First-principles data

We ran PBEsol on RuPtS4 (Cmmm, orthorhombic) (at 9 GPa) and found that its atomic volume is 16.6 Å3/atom. We ran PET-OMat-S (machine-learned potential) on BaYbPBr (R3m) (-2.4% uniaxial strain along [0001]) (remark: doubtful: it relaxed to a cell whose proportions differ from the given one's by over 8%) and found that its atomic volume is 29.0 Å3/atom. We ran PBEsol on α′-CoFe and found that its atomic volume is 11.1 Å3/atom. As measured, it has a volume of 11.66 Å³/atom (diffraction). When antifluorite dimagnesium germanide is calculated with PET-OMat-S (machine-learned potential), the atomic volume is 22.0 Å3/atom. We ran PBE on titanium orthosilicate (P-3m1, trigonal) (at 6 GPa) and found that its atomic volume is 19.6 Å3/atom. We ran r²SCAN on C15 ScAl2 (Fd-3m) and found that its atomic volume is 18.0 Å3/atom. We ran PBE on perovskite potassium zinc trifluoride (Pm-3m, cubic) and found that its atomic volume is 14.1 Å3/atom. Experimentally, it has a volume of 13.29 Å³/atom (diffraction). We ran LDA on TaGe (I41md, tetragonal) and found that its atomic volume is 17.1 Å3/atom. We ran PBE on cubic barium metatitanate ((110) plane strained biaxially by +0.8%) and found that its atomic volume is 13.1 Å3/atom. When unstrained BaTiO3 (Pm-3m) is measured, the volume is 12.86 Å³/atom (diffraction). We ran PET-OMat-S (machine-learned potential) on monoclinic zirconium(IV) oxide (P21/c, monoclinic) ((010) plane strained biaxially by -1%) and found that its atomic volume is 11.9 Å3/atom. In experiments on unstrained ZrO2 (P21/c), the volume is 11.88 Å³/atom (diffraction). We ran PBE+D3(BJ) on WMo3S6Se2 (Cm, monoclinic) and found that its atomic volume is 17.9 Å3/atom. When anti-Ruddlesden-Popper Sr4P2O (I4/mmm) is calculated with PBE+D3, the atomic volume is 26.5 Å3/atom. When GaSbSe2Te (R3m, rhombohedral) is calculated with PET-OMat-S+D3(BJ) (machine-learned potential), the atomic volume is 25.2 Å3/atom. We ran GFN1-xTB (tight binding) on Ga5P4As (I-4m2, tetragonal) and found that its atomic volume is 22.8 Å3/atom. When Li2SrTa2S7 (I4/mmm) is calculated with MACE-MPA-0 (machine-learned potential), the atomic volume is 21.8 Å3/atom. We ran PBE on Rb2Sn2Cl3I3 (Pmmm, orthorhombic) (at 2 GPa) and found that its atomic volume is 38.6 Å3/atom.